DFT results

PBEsol gives rock-salt mercury telluride (initial structure: P3121) (remark: doubtful: the cell's symmetry or starting geometry may have kept it from a lower structure) a volume of 27.1 Å³ per atom. Experimentally, HgTe (F-43m) has a volume of 33.85 Å³/atom (diffraction).
HSE06 gives T2-MgAl₂C₂ (-1.6% (112̄0) biaxial strain) a theoretical smallest direct gap of 3.774 eV.